At the GGA-PBEsol level, Ru4GeSi3 [R3] (+1% biaxial strain in the (0001) plane) shows an a of 6.723 Å, a cell length c of 8.198 Å, a density ρ of 8.710 g/cm3, a mean nearest-neighbour (NN) spacing of 2.402 Å, a distance from silicon to the closest atom in its first coordination shell of 2.399 Å and a maximum first-shell bond length around silicon of 2.972 Å.
At the SevenNet-l3i5 (machine-learned potential) level, CsAgO [I4/mmm] (started as I-4m2) shows a relative energy vs. the I4/mmm polymorph of 0.00 meV atom⁻¹.
According to SevenNet-l3i5+D3(BJ) (machine-learned potential), In₄AlGaSe₃S₃ [Cm, No. 8] (-2% (001) biaxial strain) (remark: doubtful: it relaxed to a cell whose proportions differ from the given one's by over 8%) has a volume of 22.3 A^3/atom.
At the PET-OMat-S+D3(BJ) (machine-learned potential) level, GaBP₂ [R3m, No. 160] (-4.5% (0001) biaxial strain) shows an energy relative to the unstrained structure of 43.67 meV atom⁻¹ and an average in-plane normal stress (+ tensile, − compressive) of -10.06 GPa.
At the r²SCAN level, rock salt SnC shows a volume of 13.4 A^3/atom.
According to GFN1-xTB (tight binding), HfTi₃O₈ [Cmmm, No. 65] (+4.5% biaxial strain in (010), no Poisson relaxation) has a harmonic average of the effective mass of holes over crystal directions of 0.839 m₀, an energy relative to the unstrained structure of 40.08 meV atom⁻¹ and an average in-plane normal stress (+ tensile, − compressive) of 12.90 GPa.
At the vdW-DF-cx level, Sn2Se3Te [P3m1] shows a theoretical band gap of 0.00 eV.
At the DFT-LDA level, MoSeTe [P6̄m2, No. 187] (-2.25% biaxial strain in (0001), no Poisson relaxation) shows a theoretical minimum vertical band gap of 0.847 eV.
At the r²SCAN level, BaSc₂TiO₆ [R32, No. 155] shows an electron effective mass m* of 1.14 m₀.
According to GGA-PBEsol, In₂Cu [Fm3̄m, No. 225] (-0.8% strain applied along the [001] axis) (remark: without LO-TO splitting) has a highest-frequency Γ mode without LO–TO splitting of 161 cm⁻¹.
According to GGA-PBEsol, CdMgSSe [P3m1, No. 156] (-0.75% (0001) biaxial strain) has a volume of 25.1 A^3/atom.
At the r²SCAN level, GaAl3Se6 [Cm] shows a density ρ of 4.661 g/cm3, a mean nearest-neighbour (NN) spacing of 2.429 Å, an a of 16.25 Å, a lattice parameter b of 3.805 Å, a cell length c of 7.381 Å and a β (conventional cell) of 102.8 degrees.
At the r²SCAN level, spinel ZnGa₂O₄ [Fd3̄m, No. 227] shows a VRH Poisson's ratio of 0.307, a polycrystalline P-wave velocity of 7.130 km s⁻¹, a transverse acoustic velocity vT in polycrystalline form of 3.761 km s⁻¹ and a Debye temperature from elastic wave velocities of 575.1 K.
At the rev-vdW-DF2 level, rhombohedral graphite (C) [R-3m] (-0.75% biaxial strain in the (0001) plane) (remark: without LO-TO splitting) shows a highest-frequency Γ mode without LO–TO splitting of 1598 cm⁻¹. Measurements on unstrained C (diamond, Fd-3m) find a highest zone-centre phonon of 1332 cm⁻¹ (single crystal, Raman).
At the PBE+D3(BJ) level, Sr₃Ga₂O₅Cl₂ [I4/mmm, No. 139] shows a density ρ of 4.979 g/cm3, a mean nearest-neighbour (NN) spacing of 2.284 Å, an a of 3.919 Å, a cell length c of 24.03 Å and a Sr-site bond distance averaged over the first neighbor shell of 2.740 Å.
According to GGA-PBEsol, B2 NiGa [Pm-3m] has a volume of 11.9 A^3/atom. Experiment gives NiGa (Pm-3m) a volume of 12.09 Å³/atom (diffraction).
At the GGA-PBEsol level, MgZnGe₂Sb₄ [I4̄, No. 82] shows an a of 6.234 Å, a cell length c of 12.21 Å, a density ρ of 5.052 g/cm3 and a mean nearest-neighbour (NN) spacing of 2.662 Å.
At the PBE+U level, Ca₂RuMnO₆ [P2₁/c, No. 14] shows a net magnetic moment μ of 0.11 Bohr magnetons per atom.
At the GGA-PBEsol level, Cu₂GaAlO₄ [P3̄m1, No. 164] shows a K0 of 174 GPa.
According to r²SCAN, CaMn₂Sb₂ [P3̄m1, No. 164] (under an applied pressure of 4 GPa) has a theoretical band gap of 0.26 eV.
According to PET-MAD-S 1.6 (machine-learned potential), Ge3Si [C2/m] (-2% biaxial strain in the (001) plane) has an energy relative to the unstrained structure of 7.698 meV atom⁻¹ and an average in-plane normal stress (+ tensile, − compressive) of -2.927 GPa.
At the GGA-PBEsol level, TaMnB₄ [P6₃mc, No. 186] ((0001)-layered antiferromagnetic order) shows a net magnetic moment μ of 0.00 Bohr magnetons per atom.
At the HSE06@PBE level, zinc blende CdTe [F4̄3m, No. 216] (under +1.5% shear between [110] and [001]) shows a theoretical minimum vertical band gap of 1.417 eV. Experiment gives unstrained CdTe (β, F-43m) a band gap of 1.44 eV (300 K).
At the PET-OMat-S (machine-learned potential) level, PtNiGeSi [P4mm] shows a volume of 14.2 A^3/atom.
According to r2SCAN+rVV10, Mo₂Se₃Te [P3m1, No. 156] (remark: doubtful: it includes the strain energy of another functional's geometry) has a ΔHf of -0.61 eV/atom.
At the GGA-PBE level, LiCaAlP2 [Pmmm] (-0.75% biaxial strain in the (001) plane) (remark: doubtful) shows an energy relative to the unstrained structure of -0.412 meV atom⁻¹.
At the PET-MAD-S 1.6 (machine-learned potential) level, Ga2AlSb3 [P3m1] (+1% biaxial strain in the (10-10) plane) shows an energy relative to the unstrained structure of 2.033 meV atom⁻¹ and an average in-plane normal stress (+ tensile, − compressive) of 1.075 GPa.
At the r2SCAN+D4 level, AsF₅ [I4/m, No. 87] (-0.8% (001) biaxial strain) shows a volume of 12.4 A^3/atom. As measured, unstrained AsF5 (P63/mmc) has a volume of 15.42 Å³/atom (diffraction).
According to GGA-PBEsol, monoclinic BaBiO₃ [C2/m, No. 12] has a density of states within about 0.2 eV of the Fermi energy of 0.040 states/eV per atom.
At the PET-MAD-S 1.6 (machine-learned potential) level, Li₂PdAl [F4̄3m, No. 216] shows a volume of 14.1 A^3/atom. As measured, it has a volume of 13.72 Å³/atom (diffraction).
According to PET-MAD-S 1.6 (machine-learned potential), La2Au4AgPb [R-3m] has a volume of 23.2 A^3/atom.
At the PBE+D3(BJ) level, ScB2N3 [P-6m2] shows a density ρ of 2.670 g/cm3, a mean nearest-neighbour (NN) spacing of 1.657 Å, an a of 2.656 Å, a cell length c of 22.11 Å and a mean bond length between the Sc site and its 3 nearest neighbours of 1.904 Å.